Simulation summary

mBEEF run on UPdCu₄ [No. 216] finished: V/N = 14 Å3/atom
PBEsol run on scheelite-type BaWO4 [I41/a] finished: V/N = 17 Å3/atom
r2SCAN run on Sn3C4 [C2/m] finished: V/N = 15 Å3/atom
mBEEF run on Zr₆WPd [No. 139] finished: V/N = 20 Å3/atom
r2SCAN run on V2O3 [C2/m] finished: V/N = 10 Å3/atom; vs lab value: V2O3 (R-3c): volume = 9.88 Å³/atom (diffraction)
MS-PBEl run on MgB4 [Pnma], +1.2% biaxial strain in the (001) plane finished: V/N = 9 Å3/atom; vs lab value: unstrained MgB4 (Pnma): volume = 9.04 Å³/atom (diffraction)
r2SCAN run on V₂Ti₃Si₄ [No. 14], (001) in-plane biaxial strain of -0.75% finished: V/N = 14 Å3/atom
SevenNet-0 (machine-learned potential) run on HfSc₂Ga₄ [No. 71] finished: V/N = 19 Å3/atom
PBEsol run on PdNi₅B₂ [No. 71] finished: V/N = 10 Å3/atom
r2SCAN run on Ba₃FeSn₂O₉ [No. 164] finished: V/N = 14 Å3/atom
Stillinger-Weber (force field) run on Zn₄S₂SeTe [No. 156], under uniaxial strain of +1% in the [0001] direction finished: V/N = 23 Å3/atom
r2SCAN+D3(BJ) run on C3H5AuClN [P21/m], at 1 GPa finished: V/N = 11 Å3/atom
PET-OMat-S+D3(BJ) (machine-learned potential) run on In₃GaSe₄ [No. 156] finished: V/N = 28 Å3/atom
HSE06 run on chalcopyrite AgAlS2 [I-42d], at 3 GPa finished: V/N = 20 Å3/atom; vs lab value: AgAlS2 (I-42d) at ambient pressure: volume = 20.80 Å³/atom (diffraction)
PBEsol run on ScAgV₂O₇ [No. 5], under uniaxial strain of -0.8% in the [100] direction finished: V/N = 14 Å3/atom
MACE-MPA-0 (machine-learned potential) run on SrCaHf₂O₆ [No. 123] finished: V/N = 14 Å3/atom
MACE-MPA-0 (machine-learned potential) run on CoPtNi₂Si₄ [No. 107], (001) in-plane biaxial strain of -1.2% finished: V/N = 12 Å3/atom
HISS+SOC run on RhPt2Cu4Ni [I4/mmm], -1.5% biaxial strain in the (001) plane (remark: doubtful: the cells may be in different spin or electronic states, so their differences needn't come from the stated change) finished: V/N = 13 Å3/atom
r2SCAN run on Zr₄NO [No. 109] finished: V/N = 16 Å3/atom
r2SCAN run on ScRhCoSi₂ [No. 119] finished: V/N = 14 Å3/atom
PBEsol run on Ag₆BiSbS₄Se₄ [No. 1] finished: V/N = 25 Å3/atom
r2SCAN run on HfRu₃C [No. 221], (110) in-plane biaxial strain of -1.6% finished: V/N = 13 Å3/atom
r2SCAN run on Co₃Ni₂GeSi₄ [No. 38] finished: V/N = 11 Å3/atom
HSE06+D3(BJ) run on C12H8AgN5O3 [C2], at 1.5 GPa finished: V/N = 10 Å3/atom; vs lab value: C12H8AgN5O3 (C2) at ambient pressure: volume = 11.46 Å³/atom (293 K, diffraction)
HSE06 run on PbMg₂Se₂Te [No. 71] finished: V/N = 26 Å3/atom
HSE06+D3 run on C₁₄H₈O₂ [No. 14], at p = 1 GPa finished: V/N = 9 Å3/atom; vs lab value: C14H8O2 (P21/c) at ambient pressure: volume = 10.00 Å³/atom (diffraction)
r2SCAN run on Ti₂Ag₃ [No. 139] finished: V/N = 17 Å3/atom
PET-OMAD-S (machine-learned potential) run on Nb₈Sn₃AuC₄ [No. 44] finished: V/N = 15 Å3/atom
MACE-MPA-0 (machine-learned potential) run on PtZnPb₂O₆ [No. 146], ordered, space group R3, 40% unlike pairs finished: V/N = 14 Å3/atom
r2SCAN run on Ti₆MoCu [No. 65] finished: V/N = 16 Å3/atom
optB88-vdW run on TaNbN₂ [No. 164], (11-20) in-plane biaxial strain of +0.75% finished: V/N = 11 Å3/atom
PBEsol run on Fe₅CoRh₂ [No. 139], (001) in-plane biaxial strain of -1.5% finished: V/N = 12 Å3/atom